Simulation summary

tetragonal CrVO₄ (chromium vanadate) in No. 109 was studied in DFT-r2SCAN, where its volume equals 9.7 Å3/atom. In experiments on CrVO4 (Cmcm), the volume is 11.38 Å³/atom (diffraction).
Within DFT-r2SCAN, hexagonal EuAg₅ in No. 191 is found to have a maximum local magnetic moment of 6.90 μ_B, a volume magnetization μ_0M of 0.67 T, a magnitude of the spin polarization at the Fermi level of 33 % and an energy of the lowest non-ferromagnetic order relative to the ferromagnetic state of 11 meV per magnetic atom.
Within DD-r2SCANH with spin-orbit coupling, chalcopyrite copper gallium diselenide is found to have a calculated energy band gap of 1.23 eV. When it is measured, the band gap is 1.63 eV.
stishovite (silica) in No. 136 was studied in HSEsol, where its net magnetic moment μ equals 0.00 μB per atom.